PBE predicts that omega-Zr has an elastic Debye temperature of 305.1 K. When Zr (P6/mmm) is measured, the Debye temperature is 306.1 K (polycrystal, from elastic constants, from ultrasonic speeds at about 7-11 GPa).